Within r²SCAN+rVV10, LaH3 (space group Fm-3m) is found to have a magnetic moment per atom of 0.00 μ_B/atom.
Within DFT (r2SCAN), scheelite-type ScVO4 is found to have a calculated E_g^dir of 2.77 eV. As measured, ScVO4 (I41/amd) has an optical gap of 3.49 eV (77 K, lowest band of the luminescence excitation spectrum).
CsO3 (space group C2/m) was studied in DFT (r2SCAN), where its volume equals 20.5 Å^3/atom.
Within DFT (r2SCAN), PbTi2O5 (space group Pmmn) is found to have a m*_DOS,e of 4.06 m_0, a lightest principal electron mass of 1.00 m_0, a CB to CB+1 separation ΔE at the CBM k-point of 0.52 eV, a hole DOS mass of 2.73 m_0, a hole effective mass in the lightest direction of 1.35 m_0 and a maximum eigenvalue of the hole effective-mass tensor of 2.60 m_0.
Within r²SCAN, of the electrons alone, at long wavelengths, rhombohedral K2Sn(BO3)2 (space group R-3m, #166) is found to have an optical anisotropy Δn of 0.120 and a refractive index n of 1.684.
Within DFT (r2SCAN), orthorhombic Na2SeO4 (space group Fddd, #70) is found to have a magnetic moment per atom of 0.00 μ_B/atom.
Within r²SCAN+rVV10, tetragonal Li2BeF4 (space group I-42m, #121) is found to have a bulk elastic modulus of 46 GPa.
cubic CsNa2Sb (space group Fm-3m, #225) was studied in DFT-PBE, where its magnetic moment per atom equals 0.00 μ_B/atom.
tetragonal Na2SnBi (space group P4/mmm, #123) was studied in r²SCAN+rVV10, where its smallest principal plasma frequency ħω_p equals 4.74 eV, its solar absorptance α_s (flat surface) equals 22 %, its LSPR quality factor −ε′/ε″ (λ = 633 nm) equals 5.75, its R(633 nm) equals 64 %, its visible light transmittance of a film 10 nm thick equals 64 % and its polarization contrast in reflectance at 633 nm equals 90 points.
orthorhombic BaNiO2 (space group Cmcm, #63) was studied in r²SCAN+U, where its frequency of the highest optical mode at q = 0 neglecting LO–TO splitting equals 600 1/cm, its strongest Raman mode frequency equals 343 1/cm, its Raman scattering efficiency of the strongest peak above 50 cm⁻¹ equals 948.1 10⁻⁹ per cm and steradian, its total Raman scattering efficiency above 50 cm⁻¹ (excluding LO modes) equals 1573.5 10⁻⁹ per cm and steradian and its area fraction of the most intense Raman band among all bands above 50 cm⁻¹ (excluding longitudinal modes) equals 60 %.
Within DFT (r2SCAN), orthorhombic Nb5Ga13 (space group Cmmm, #65) is found to have a volume of 15.9 Å^3/atom. Measurements on it find a volume of 15.99 Å³/atom (diffraction).
Within hybrid DFT (HSE06), monoclinic K2NbO3(OH) (space group Cc, #9) is found to have a calculated E_g^dir of 4.11 eV.
rhombohedral Zr4C2NH (space group R-3m, #166) was studied in r²SCAN+rVV10, where its enthalpy of formation equals -1.17 eV/atom.
perovskite MgNi3C was studied in DFT-PBEsol, where its magnetic moment per atom equals 0.00 μ_B/atom.
Within hybrid DFT (HSE06), trigonal Cs3Bi2Cl9 (space group P-3m1, #164) is found to have a calculated bandgap energy of 3.84 eV. When Cs3Bi2Cl9 (Pnma) is measured, the optical gap is 3.28 eV (the energy of the exciton peak, at room temperature, by spectroscopic ellipsometry, on a single crystal).
TlPbBO3 (space group P3) was studied in DFT (r2SCAN), where its calculated E_g^dir equals 3.26 eV.